Simulation summary

Formula  Space group  System  Theory  Computed energy band gap [eV]  observed
tetragonal In2GaP3  I-4m2  -  HSE06@PBE  1.58  -
Ta5NbN6  Cm  +1% biaxial strain in the (010) plane  RPBE  0.00  -
hexagonal TaLiS2  P63/mmc  -  r2SCAN  0.36  -
monoclinic In4GaAlN6  Cm  -1% uniaxial strain along [001]  revPBE  0.38  -
ZrSnS4  -  nanosheet, +0.8% uniaxial strain in its plane, at right angles to a shortest lattice vector  r2SCAN  0.64  -
monoclinic Si6Ge5C  Cm  +5.4% shear strain between [001] and [010]  HSEsol  0.58  -
triclinic Li4TeO5  P-1  -1.5% biaxial strain in the (010) plane  PBE  2.74  -
tetragonal Ba2Hf2N3F3  P-4m2  -  HSE06@PBE  3.56  -
kalsilite (KAlSiO4)  P63  -  MS2  4.83  -
tetragonal Al7As6Sb  I-4m2  -  LDA  1.21  -
A15 Ta3Sn  -  +2.4% biaxial strain in the (001) plane  r2SCAN  0.00  unstrained Ta3Sn (A15, Pm-3n): band gap = 0 eV (a metal, no gap)
W2SSe3  -  nanosheet, +1.6% uniaxial strain in its plane, at right angles to a shortest lattice vector  LDA  1.49  -
Cr2MoO9  P-3m1  -  PBEsol  0.00  -
CaCu5-type YCu5  -  -1.5% biaxial strain in the (0001) plane, other dimensions held  revTPSS  0.00  -
Mg2SiGeN4  Pc  -  HSE06@PBE  4.83  -
orthorhombic GaAlNAs  Pmm2  on the lattice of GaAlNSb  PBE+D3(BJ)  0.00  -
hexagonal BN  -  -  GW (G0W0 from PBE)  5.09  band gap = 6.4 eV (hexagonal, approximate)
SnBiSbTe4  -  nanosheet  PBEsol  0.66  -
tetragonal Sr2HfZrO6  P4/mmm  -  GW (G0W0 from PBE)  5.04  -
beta-Si3N4  P63/m  -  r2SCAN+rVV10  4.94  Si3N4 (amorphous): band gap = 5.0 eV (approximate value)
monoclinic InGa5N6  Cm  -  HSE06@PBE  2.45  -
monoclinic Sn2CSiO8  C2  +1% biaxial strain in the (100) plane  HSE06@PBE  4.19  -
ZrWC2  R-3m  -  PBEsol  0.00  -
NiAl3  R-3m  +1.5% biaxial strain in the (0001) plane  LDA  0.00  unstrained NiAl3 (Pnma): band gap = 0 eV (metallic, no gap)
monoclinic SrSn3O4  Cm  on the lattice of BaSn3O4  HSE06@PBE  1.30  -
B2 CsCl  -  +0.75% biaxial strain in the (001) plane  GW (G0W0 from LDA)  7.77  unstrained CsCl (Pm-3m): band gap = 8.3 eV
Li2HfMoO6  R3  -0.8% biaxial strain in the (0001) plane  HSE06  4.50  -
2H-WSSe  -  +1.5% shear strain between [1-100] and [11-20]  HSE06@PBE  1.22  WSSe (P3m1): optical gap = 1.89 eV (film, 1 layer, 4 K, reflectance contrast and photoluminescence)
tetragonal Sr2TiNbO6  P4/mmm  +1.6% uniaxial strain along [110]  LDA+U  0.00  -
hexagonal TiReGe  P-62m  -1% uniaxial strain along [11-20]  LDA  0.00  -
Sn2Ge2SeSTe2  Pm  -3% biaxial strain in the (001) plane  r2SCAN+rVV10  0.00  -
cubic Lu2ZnS4  Fd-3m  -  LAK  1.59  Lu2ZnS4 (olivine type, Pnma): band gap = 3.7 eV